Computed values

PBEsol run on rhombohedral aluminum gallium hydride Al3GaH12 [R-3m] finished: compression modulus = 33 GPa
PBE run on trigonal Zn2Hg2S3Se (11-20) [P3m1], 8.2 Å thick film finished: mean nearest-neighbour distance = 2.400 Å, geometric slab thickness excluding atomic radii = 6.844 Å, shortest nearest-neighbor distance = 2.283 Å
PET-OMat-S (machine-learned potential) run on MgLaAuAl [F-43m] finished: isotropic aggregate VP = 3.368 km s⁻¹, polycrystalline transverse sound velocity = 1.405 km s⁻¹, Debye temperature from elastic wave velocities = 166.1 K
PBEsol run on thortveitite (scandium pyrosilicate), (110) surface, 10.2 Å thick film finished: electron affinity = 3.03 eV
PBEsol run on trigonal mercury zinc sulfide HgZnS2 [P3m1], Ga atom occupying a Hg lattice site (site 3 of 3), site fraction 1/9 (remark: doubtful) finished: mean distance between the dopant and its 4 nearest neighbours = 2.295 Å
PBE+U run on rutile vanadium(IV) oxide [P42/mnm] finished: magnetic moment per atom = 0.33 μB per atom
RPBE run on rock salt indium(III) phosphide (001), 13.7 Å thick film (remark: doubtful: it includes the strain energy of another functional's geometry) finished: γ_surf = 0.21 J/m2; vs experiment: InP (F-43m): surface energy 0.86 J/m² (single crystal, (110) face, indentation bend fracture)
PBEsol run on zinc(II) oxide, Mn atom occupying a Zn lattice site, site fraction 1/18 finished: lattice constant a = 3.241 Å, cell length c = 5.239 Å, mean distance between the dopant and its 4 nearest neighbours = 2.011 Å, volume change per atom = 0.488 %
PBE run on tetragonal Ga3AsSb2 (100) [I-4m2], 10.6 Å thick film (remark: doubtful: it includes the strain energy of another functional's geometry) finished: γ_surf = 0.47 J/m2
RPBE+D3 run on Ga5PAs4 [I-4], Sn substituting for Ga (next to 3 As and 1 P), 1 in 15 (remark: doubtful: it includes the strain energy of another functional's geometry) finished: substitution energy E_sub = 1.34 eV
PBE run on tetragonal MnFeNi2 intermetallic [I-4m2], (100) surface, 7.0 Å thick film (remark: not the ground state) finished: magnetic moment per atom = 1.85 μB per atom
PBEsol run on Sn2Si4C5Ge [Pm], neutral C-on-Sn antisite (4-fold site), 24-atom cell, from the pure elements finished: defect formation enthalpy ΔHf = 1.99 eV
LDA run on rhombohedral hafnium zirconium titanium nitride HfZr3TiN5 [R3m], neutral N vacancy (site 2 of 5), periodic cell with 40 atoms finished: mean radial shift ⟨Δr⟩ of the defect's first neighbours (negative if inward) = 0.063 Å, maximum change in position of a host atom = 0.099 Å
PBE run on InAl4P3As2 [R3m], (11-20) surface, 6.0 Å film finished: calculated smallest direct gap = 0.519 eV
PBEsol run on Cs2O [Pnnm] finished: lattice constant a = 6.378 Å, unit-cell edge length b = 7.064 Å, cell length c = 4.202 Å
PET-OMat-S+D3(BJ) (machine-learned potential) run on Ga2TeSe [P-3m1] finished: volume = 27.3 Å³/atom
PBE run on cubic Al4As3P [P-43m] finished: electron band mass = 0.38 m_e
MACE-MPA-0 (machine-learned potential) run on hexagonal manganese diboride [P6/mmm] (remark: not the ground state) finished: volume = 7.1 Å³/atom; vs experiment: volume 7.93 Å³/atom (diffraction)
PBE run on orthorhombic magnesium silicon nitride (010), 13.0 Å thick film finished: γ_surf = 1.91 J/m2
PET-OMAD-S (machine-learned potential) run on orthorhombic indium gallium phosphide In2GaP3 [Imm2] finished: volume = 23.5 Å³/atom
MACE-MPA-0 (machine-learned potential) run on tetragonal magnesium zinc sulfide MgZn4S5 (100) [I-4], 17.1 Å thick film finished: γ_surf = 0.83 J/m2
PBEsol run on orthorhombic tantalum monocarbide [Amm2] finished: lattice constant a = 2.862 Å, unit-cell edge length b = 3.025 Å, cell length c = 5.239 Å, crystal density = 14.13 g/cc, mean nearest-neighbour distance = 2.258 Å, mean bond length at the C site for 6-fold coordination = 2.258 Å; vs experiment: TaC (Fm-3m): density 14.48 g/cm³ (theoretical (fully dense))
r²SCAN run on trigonal Zn3Cd3TeS2Se3 [P31m] finished: volume = 25.5 Å³/atom
PBE+D3 run on indium(III) antimonide (110), 11.7 Å thick film finished: ionisation energy = 4.39 eV; vs experiment: ionisation energy 4.84 eV (single crystal, (110) face, 1x1 surface)